Computed values

N12 gives TiPt4Al3 [I4/mmm] a volume of 14.6 Å³/atom.
HSE06 hybrid DFT gives AlFeMnMo [P4mm, #99] (biaxially strained by +1.2% in the (100) plane) a volume of 12.5 Å³/atom.
DFT-LDA predicts that AlGa3N4 [Amm2, #38] has a volume of 11.3 Å³/atom.
HSE06 hybrid DFT predicts that CuAu-I ordered As2GaIn (ε_[001] = +1%, uniaxial) has a volume of 25.6 Å³/atom.
r²SCAN+D3(BJ)-ATM predicts that ilmenite-type O3TiZn [R-3, #148] has a volume of 10.2 Å³/atom.
MS-PBEl gives SbSeY2 [C2/m, #12] a volume of 27.0 Å³/atom.
r2SCAN meta-GGA predicts that B1-MoN [Fm-3m, #225] has a volume of 10.1 Å³/atom. Experimentally, MoN (P63mc) has a volume of 10.01 Å³/atom (diffraction).
PET-MAD-S 1.6 (machine-learned potential) gives WZr3 [Pm-3n, #223] a volume of 21.0 Å³/atom.
PET-MAD-S 1.6 (machine-learned potential) predicts that Ga2AlP2As [P3m1] (+2.4% biaxial strain in the (0001) plane) has a volume of 21.9 Å³/atom.
r2SCAN meta-GGA gives GaNbO4 [C2/m, #12] (biaxially strained by +0.75% in the (001) plane) a volume of 12.6 Å³/atom. In the lab, unstrained GaNbO4 (C2) shows a volume of 12.59 Å³/atom (diffraction).
r²SCAN+SOC gives SrLiAs [P-6m2] a volume of 24.1 Å³/atom. In the lab, SrLiAs (Pnma) shows a volume of 23.13 Å³/atom (295 K, diffraction).
DFT (PBEsol) gives F6PbPd [R-3, #148] (biaxially strained by +1% in the (0001) plane) (remark: doubtful: two programs disagree under PBEsol) a volume of 16.5 Å³/atom.
DFT-LDA predicts that CaCl2I2Rb2 [I4/mmm, #139] has a volume of 35.0 Å³/atom.
MS0 predicts that Al2InP3 [Immm, #71] has a volume of 17.6 Å³/atom.
DFT (PBEsol) gives AuCuLu10 [I4/mmm, #139] a volume of 25.1 Å³/atom.
r2SCAN meta-GGA predicts that GeNiPtSi [Pmm2, #25] (P = 5 GPa) has a volume of 13.5 Å³/atom.
PET-MAD-S 1.6 (machine-learned potential) gives CsRbSF6 [P3m1] a volume of 17.2 Å³/atom.
PET-MAD-S 1.6 (machine-learned potential) predicts that LaLuPt2 [Amm2] has a volume of 22.8 Å³/atom.
MS-PBEl predicts that CuNiZr4 [I422, #97] has a volume of 18.5 Å³/atom.
EAM (force field) gives AgTi [Pmma, #51] (biaxially strained by -2.4% in the (010) plane) a volume of 17.4 Å³/atom. Experiment gives unstrained AgTi (P4/mmm) a volume of 17.17 Å³/atom (diffraction).
SevenNet-0 (machine-learned potential) gives Sc9Hf2Zr [Immm] (-2.25% uniaxial strain along [010]) a volume of 23.6 Å³/atom.
HSE06 hybrid DFT gives Ag3Sb [Pmmn, #59] a volume of 19.7 Å³/atom. Measurements on Ag3Sb (Pmmn) find a volume of 19.03 Å³/atom (diffraction).
DFT (PBEsol) gives Li2O4RhSc [P2/m, #10] a volume of 9.5 Å³/atom.
SevenNet-0 (machine-learned potential) predicts that PbGe3Sn2S2Se4 [Amm2] has a volume of 26.0 Å³/atom.